Experimentally, Y2Si2O7 (γ, P21/c) has a bulk modulus of 112 GPa (ceramic). Calculations on alpha-Y2Si2O7 with r2SCAN meta-GGA yield a bulk modulus K of 137 GPa.
With r2SCAN meta-GGA, we obtain for tetragonal Li4CaAl2 [I4/mmm, no. 139] a bulk modulus K of 33 GPa.
Calculations on tetragonal Hf2Si3 [P-4m2, no. 115] with r2SCAN meta-GGA yield a bulk modulus K of 137 GPa.
With r2SCAN meta-GGA, we obtain for hexagonal Nb12Al3C8 [P6_3/mcm, no. 193] a bulk modulus K of 212 GPa.
Calculations on Zr3Ni2Si3 [Pnma] with r2SCAN meta-GGA yield a bulk modulus K of 140 GPa.
In experiments on MoS2 (P63/mmc), the bulk modulus is 53.4 GPa (powder, energy-dispersive synchrotron XRD in a diamond anvil cell). With r²SCAN+D4, we obtain for 1T-MoS2 [P-3m1] a bulk modulus K of 49 GPa.
With r2SCAN meta-GGA, we obtain for Ca5ZnO6 [C2/m] a bulk modulus K of 124 GPa.
With r2SCAN meta-GGA, we obtain for orthorhombic Ca3IrN [Cmcm, no. 63] a bulk modulus K of 67 GPa.
With r2SCAN meta-GGA, we obtain for cubic Sr2P7I [P2_13, no. 198] a bulk modulus K of 31 GPa.
With r²SCAN+rVV10, we obtain for trigonal Nb2Sn3C [P-3m1, no. 164] a bulk modulus K of 94 GPa.
With r2SCAN meta-GGA, we obtain for hexagonal Lu3YN4 [P6_3/mmc, no. 194] a bulk modulus K of 148 GPa.
With r2SCAN meta-GGA, we obtain for Al4AsP3 [Pmn21] a bulk modulus K of 87 GPa.
With r2SCAN meta-GGA, we obtain for tetragonal Mn2TiO6 [P4_2/mnm, no. 136] a bulk modulus K of 246 GPa.
Measurements on CaCO3 (R-3c) find a bulk modulus of 70 GPa (calcite). With r2SCAN meta-GGA, we obtain for calcite CaCO3 a bulk modulus K of 83 GPa.
As measured, Sb2S3 (Pnma) has a bulk modulus of 27.2 GPa (300 K, synchrotron powder XRD). Calculations on rhombohedral Sb2S3 [R-3m, no. 166] with r²SCAN+D4 yield a bulk modulus K of 34 GPa.
With r2SCAN meta-GGA, we obtain for Ti7W6O30 [P3] a bulk modulus K of 91 GPa.
With r2SCAN meta-GGA, we obtain for monoclinic AlZrF7 [P2_1/c, no. 14] a bulk modulus K of 103 GPa.
Calculations on hexagonal AgAuSc2O4 [P-6m2, no. 187] with r2SCAN meta-GGA yield a bulk modulus K of 143 GPa.
With r²SCAN+rVV10, we obtain for tetragonal Sr4Sc2O6Te [I4/mmm, no. 139] a bulk modulus K of 89 GPa.
With r²SCAN+rVV10, we obtain for Zr2SnN4 [Fd-3m] a bulk modulus K of 206 GPa.
Calculations on rhombohedral TlO(OH) [R3m, no. 160] with r²SCAN+rVV10 yield a bulk modulus K of 84 GPa.
Calculations on orthorhombic ordered BaGe1.5Si0.5 [Pnma, no. 62] with r²SCAN+rVV10 yield a bulk modulus K of 35 GPa.
Calculations on cubic ordered BeSe0.25S0.75 [P-43m, no. 215] with r²SCAN+rVV10 yield a bulk modulus K of 94 GPa.
With r²SCAN+rVV10, we obtain for tetragonal Mg2SnSiP4 [I-4, no. 82] a bulk modulus K of 72 GPa.